Calculated properties

Boltzmann transport with scattering in proportion to the density of states (r²SCAN's bands fitted to HSE06's, with spin-orbit coupling) run on TiS₂ in #64, temperature: 600, bands: hse06 finished: undoped Seebeck coefficient at 600 K (scattering rate proportional to the DOS) = 360 μV K⁻¹
HSE06 run on AuAlTe₂ in #33 finished: E_f = -0.40 eV per atom
PBEsol run on Pd₄Ag₃Cd in #139 finished: K0 = 152 GPa
r2SCAN run on BaSrF in P4/nmm finished: ρ_calc = 3.33 g/cm3, formation energy with respect to competing phases = 65 meV per atom, E_coh = 3.63 eV per atom, D(EF) = 0.69 per eV per atom
r²SCAN+U run on Ba₂VWO₆ in #225, temperature: 300 finished: r2SCAN+U BTE 4ph share of heat-carrying phonon scattering at room temperature = 5.0 %, r2SCAN+U BTE phonon MFP at 50% thermal conductivity accumulation at room temperature = 50.3 nm
r2SCAN run on Ti₂Nb (101̄1) in #191 finished: E_vac − EF = 4.00 eV
r2SCAN run on Sc2InS4 in C2/m, (40-1) surface finished: γ_surf = 0.44 J m⁻²
r2SCAN run on KMo3Se3 in P63/m finished: K0 = 35 GPa
HSE06 run on ordered CdSe₀.₅S₀.₅ in #156, temperature: 300 finished: κL along c at room temperature (HSE06, phonon BTE) = 10.53 W/mK
PBEsol run on NaNbO₃ in #7 (remark: without LO-TO splitting) finished: top zone-centre optical mode = 903 cm^-1
AMSET without the carriers' screening of phonons (r²SCAN's bands fitted to HSE06's, with spin-orbit coupling) run on FeInGa₂ in #14, temperature: 300, bands: hse06, carriers: holes, doping: 19 finished: thermoelectric power from AMSET for 10¹⁹ holes/cm³ at room temperature = 356 μV K⁻¹, AMSET-calculated p-type power factor maximized over carrier concentration at room temperature = 31.1 μW/(cm K²), peak thermoelectric power factor (PF) for holes along the most favorable axis calculated with AMSET at room temperature = 46.0 μW/(cm K²), thermoelectric power factor (PF) anisotropy ratio, best/worst axis, with hole doping optimized for the best axis (AMSET, T = 300 K) = 2.3, peak p-type ZT at room temperature with an assumed lattice thermal conductivity = 0.70
r2SCAN run on TlYO₃ in #165 finished: high-frequency dielectric constant ε∞ = 4.89, frequency of the lowest Γ-point optical mode = -164 cm^-1, highest Γ-point phonon frequency including LO–TO splitting = 590 cm^-1
r²SCAN+U run on VBO4 in P2/c finished: elastic shear modulus = 28 GPa, Young modulus = 63 GPa
TASK run on BaC6Te in R3c finished: calculated TASK band gap indirectness (E_dir − Eg) = 0.09 eV
HSE06 run on RbPbTiTaS₆ in #11 finished: calculated VBM–CBM gap = 1.13 eV
phonons at Γ and the response to a field (r²SCAN+rVV10) run on Mg₃BiSb₅ in #24 finished: static dielectric constant used in AMSET = 19.1, effective polar phonon frequency in energy units = 17 meV
r²SCAN+U run on Ni(ClO₃)₂ in #14 finished: net magnetization = 0.00 μ_B/atom
r2SCAN run on TiMn in #221 finished: E_f = -0.12 eV per atom
r2SCAN run on C36 TaZn2 in P63/mmc finished: ρ_calc = 11.87 g/cm3, formation energy with respect to competing phases = -33 meV per atom, E_coh = 3.76 eV per atom, D(EF) = 0.30 per eV per atom
r2SCAN run on PdAg (101̄1) in #194 finished: E_vac − EF = 4.73 eV
r²SCAN+DMFT at 600 K with no U on the anions, paramagnetic, at long wavelengths run on MnCrNbO6 in P42nm, double counting: following, bands: r2scan, kelvin: 600, wavelength: 633 finished: long-wavelength refractive index from DMFT = 2.56
r²SCAN+DMFT at 600 K with U = 8.5 eV and a fixed double counting run on MnGe₅Te₆Se in #160, u: 8.5, double counting: fixed, bands: r2scan, kelvin: 600 finished: sensitivity of the electrical resistivity to a factor-of-ten decrease in the assumed scattering rate = 51 %
HSE06 run on SrCaCo₂N₂ in #123 finished: calculated VBM–CBM gap = 0.81 eV
PBEsol, with HSE06's band energies run on ordered In₀.₅Al₁.₅O₃ in #146, carriers: electrons finished: acoustic-phonon resistivity share ρac/ρ for electrons (nearest 5%) = 10 %, conduction-band density-of-states mass from the HSE06 band structure = 0.38 m_e
r²SCAN+rVV10 run on CsRb₂VTe₄ in #36 finished: E_f = -0.91 eV per atom
r2SCAN run on NiGaSi in #216 finished: average volume per atom = 13.8 Å^3/atom
r2SCAN run on BaTeF₆ in #19 finished: ρ_calc = 5.30 g/cm3, formation energy with respect to competing phases = 24 meV per atom, E_coh = 4.20 eV per atom
r2SCAN run on Cu3Au-type PtCu₃ finished: E_f = -0.16 eV per atom; vs expt.: formation enthalpy = -43.19 kJ/mol (powder, direct synthesis calorimetry)
r2SCAN run on Y₅Ir₃ in #130 finished: ρ_calc = 8.97 g/cm3, formation energy with respect to competing phases = -34 meV per atom, E_coh = 6.08 eV per atom, D(EF) = 0.64 per eV per atom
r2SCAN run on Li2MgNiO4 in P2/c finished: average volume per atom = 8.4 Å^3/atom
r²SCAN+rVV10 run on La₃AlO in #221 finished: K0 = 73 GPa
PBEsol run on La5Pd4S in Immm, (121) surface finished: γ_surf = 0.87 J m⁻²